Computed values

DFT (r2SCAN) predicts that Sr2H2(BH4)Br (R3m) has a ρ of 2.87 g/cm3, an energy above the convex hull of competing phases of 40 meV/atom and an energy of cohesion of 3.29 eV per atom. DFT (r2SCAN) predicts that Pd₃Ca₃H₂ (No. 123) has a mean atomic volume of 16.8 Å3/atom. r2SCAN+rVV10 predicts that Cs₃GeI₃Br₂ (No. 38) has a ρ of 4.09 g/cm3, an energy above the convex hull of competing phases of 16 meV/atom and an energy of cohesion of 2.95 eV per atom. DFT (r2SCAN) predicts that SnYP₂ (No. 166) has a magnetic moment of 0.00 Bohr magnetons per atom. DFT (r2SCAN) predicts that Ti₂N₂IBr (No. 25) has a mean atomic volume of 20.3 Å3/atom. DFT (r2SCAN) gives NiSrAsH₂ (No. 194) a ρ of 5.50 g/cm3, an energy above the convex hull of competing phases of -19 meV/atom, an energy of cohesion of 3.42 eV per atom and an electronic density of states at the Fermi level N(EF) of 0.26 per eV per atom. DFT (r2SCAN) predicts that nickel(IV) oxide (No. 58) has a ρ of 5.89 g/cm3 and an energy of cohesion of 4.24 eV per atom. rev-vdW-DF2 predicts that GaSrN (No. 129) has a mean atomic volume of 18.7 Å3/atom. DFT-PBEsol predicts that IrSc₆Te₂ (No. 189) has a ρ of 6.20 g/cm3 and an electronic density of states at the Fermi level N(EF) of 1.14 per eV per atom. r2SCANh gives double perovskite barium indium tantalate a magnetic moment of 0.00 Bohr magnetons per atom. r2SCAN+rVV10 gives antiperovskite lithium oxide bromide a magnetic moment of 0.00 Bohr magnetons per atom. DFT (r2SCAN) gives ZrNb2 (I4/mmm) a magnetic moment of 0.00 Bohr magnetons per atom. r2SCAN+rVV10 predicts that NaLiBa2Sb2 (Pmma) has an effective hole mass mh* along the direction of largest mass of 0.57 m0, a valence-band DOS effective mass of 0.32 m0, a separation ΔE between the top valence band and the next lower band at the hole band edge of 0.21 eV, a smallest energy separation to the next band among states near the valence band maximum of 0.14 eV, a contrast between electron and hole directions of 7.9 and a heavier-carrier mean m* of 0.40 m0. DFT (r2SCAN) gives BeZr₂Si (No. 38) a magnetic moment of 0.00 Bohr magnetons per atom. G0W0@r2SCAN (with r2SCAN's spin-orbit coupling added) predicts that Zn₂CaP₂ (No. 164) has a calculated smallest direct gap from G0W0 with spin-orbit coupling of 2.01 eV and a calculated G₀W₀+SOC gap difference Eg(direct) − Eg(fundamental) of 0.26 eV. DFT (r2SCAN) predicts that wolframite-type nickel(II) molybdate has a calculated smallest valence-to-conduction band separation at the same k-point of 1.84 eV. As measured, it has a band gap of 1.7 eV (polycrystal, 295 K, optical reflectance edge).